Computed values

PET-OMat-S (machine-learned potential) run on CuNaTe2Zn (P-4m2) finished: atomic volume = 26 Å^3/atom
SevenNet-0 (machine-learned potential) run on manganese telluride (MnTe) (P63/mmc) (remark: doubtful: it relaxed to a cell whose proportions differ from the given one's by over 8%) finished: atomic volume = 23 Å^3/atom; vs experiment: volume = 25.20 Å³/atom (diffraction)
PBEsol run on double perovskite Ba2MgO6Te finished: atomic volume = 13 Å^3/atom
PBEsol run on Hg2PbTe4Zn (P1) finished: atomic volume = 32 Å^3/atom